Simulation summary

Zr$_{2}$I$_{3}$Br$_{3}$ in Pm, no. 6, at 0.5 GPa by PET-OMat-S+D3(BJ) (machine-learned potential) -> atomic volume 33 A^3/atom
magnesium difluoride in Pbcn, no. 60 by PBE+D3(BJ) -> atomic volume 11 A^3/atom; vs experimental value: MgF2 (P42/mnm): volume = 10.87 Å³/atom (diffraction)
TaMnCoAl in F$\bar{4}$3m, no. 216 by rSCAN -> atomic volume 13 A^3/atom
BaSrZr2O6 in P4/mmm, +6.75% shear strain between [100] and [001] by GLLB-SC -> conduction-band effective mass 0.58 m_e